Calculated properties

Crystal & Space group & Case & experiment & Theory & Remark & V/N [A^3/atom] \\
\hline
Hf2VIn & P4/mmm & +0.5% biaxial strain in the (001) plane & - & r2SCAN+rVV10 & - & 19.5 \\
cubic Mg2Si & - & +0.8% uniaxial strain along [111] & unstrained Mg2Si (Fm-3m): volume 21.22 Å³/atom (diffraction) & PET-MAD-S 1.6 (machine-learned potential) & - & 21.2 \\
HfRh5 & Cmmm & +0.5% biaxial strain in the (001) plane & - & PET-OMAD-S (machine-learned potential) & - & 14.4 \\
CdS2Sn & P-3m1 & - & - & DFT-r2SCAN & - & 22.8 \\
TiPt9Cu2 & I4/mmm & I4/mmm order with 56% unlike pairs & - & DFT-r2SCAN & - & 14.7 \\
Al2Ni3Rh3 & Pmmm & - & - & DFT-HSE06 & doubtful & 12.7 \\
N2WZn & P6_3/mmc & - & - & DFT-HSE06 & - & 9.8 \\
CIrMgNiRu & Pmmm & - & - & r2SCAN+rVV10 & - & 12.3 \\